Calculated properties

r2SCAN gives hexagonal CsZnP in P-6m2 an average volume per atom of 28 Å3/atom. MACE-MPA-0 (machine-learned potential) predicts that orthorhombic CsHgZnSe2 in Cmme has an average volume per atom of 35 Å3/atom. MACE-MPA-0 (machine-learned potential) predicts that cubic Cs2RbAuF6 in Fm-3m has an average volume per atom of 22 Å3/atom. HSE06 predicts that monoclinic SiO2 in Cc ((001) biaxial strain, ε = +0.75%) has an average volume per atom of 16 Å3/atom. In experiments on unstrained SiO2 (Cc), the volume is 14.74 Å³/atom (diffraction). HSEsol predicts that tetragonal HfPd2In in P4/mmm (-0.75% [100] uniaxial strain) has an average volume per atom of 18 Å3/atom. PET-OMat-S (machine-learned potential) gives β-PtZr an average volume per atom of 19 Å3/atom. In experiments on it, the volume is 18.13 Å³/atom (diffraction). PBEsol gives hexagonal delafossite ScCuO2 an average volume per atom of 13 Å3/atom. Experiment gives it a volume of 12.79 Å³/atom (250 K, diffraction). HSE06 predicts that rhombohedral KB2AsO6 in R-3 has an average volume per atom of 12 Å3/atom. PBEsol predicts that LaFe2AlO6 in P4/mmm (remark: doubtful) has an average volume per atom of 11 Å3/atom. r2SCAN+D3(BJ) predicts that monoclinic C16H10HgN4S4 in C2 (at 2 GPa) has an average volume per atom of 11 Å3/atom. In the lab, C16H10HgN4S4 (C2) at ambient pressure shows a volume of 12.51 Å³/atom (105 K, diffraction). PET-OMat-S+D3(BJ) (machine-learned potential) gives triclinic C10H20MgO12 in P-1 (at 1 GPa) an average volume per atom of 8 Å3/atom. In experiments on C10H20MgO12 (P-1) at ambient pressure, the volume is 8.84 Å³/atom (296 K, diffraction). PBEsol gives tetragonal Cs3NbO8 in I-42m an average volume per atom of 19 Å3/atom.